With PBE, we obtain for zinc-blende gallium monoarsenide in No. 216 (+1.5% uniaxial strain parallel to [110]) a V/N of 23.9 A^3/atom. In experiments on unstrained GaAs (F-43m), the volume is 22.59 Å³/atom (diffraction).
With PBE, we obtain for ZnCdCo4O8 in F-43m a V/N of 10.2 A^3/atom.
Calculations on the copper aluminum gallium oxide Cu₂AlGaO₄ in No. 164 with MACE-MPA-0 (machine-learned potential) yield a V/N of 10.9 A^3/atom.
With WC, we obtain for cubic aluminium antimonide a V/N of 29.6 A^3/atom. Experiment gives AlSb (F-43m) a volume of 28.86 Å³/atom (diffraction).
With r²SCAN, we obtain for Cd₃SeTe₂ in No. 44 a V/N of 33.0 A^3/atom.
Calculations on MoP in P-6m2 (-1% biaxial strain in the (0001) plane) with SevenNet-0 (machine-learned potential) yield a V/N of 14.5 A^3/atom. In the lab, unstrained MoP (P-6m2) shows a volume of 14.35 Å³/atom (diffraction).
With SevenNet-l3i5 (machine-learned potential), we obtain for beta-Fe₂PO₅ (at 2.5 GPa) a V/N of 11.4 A^3/atom. In the lab, Fe2PO5 (I41/amd) at ambient pressure shows a volume of 11.13 Å³/atom (17 K, diffraction).
With r²SCAN, we obtain for the Ti-V-Cu compound Ti₂VCu₃ in No. 156 a V/N of 13.6 A^3/atom.
Calculations on CaGa₂GeO₆ in No. 148 (at 3 GPa) with r²SCAN yield a V/N of 11.8 A^3/atom.
Calculations on Sb4Te3Se3 in Cm (-0.75% biaxial strain in the (001) plane) with PET-OMAD-S (machine-learned potential) yield a V/N of 28.7 A^3/atom.
Calculations on the indium aluminum oxide InAlO₃ in No. 155 with optB88-vdW yield a V/N of 11.0 A^3/atom.
With PBEsol, we obtain for the zirconium titanium nitride Zr₂TiN₃ in No. 139 a V/N of 11.1 A^3/atom.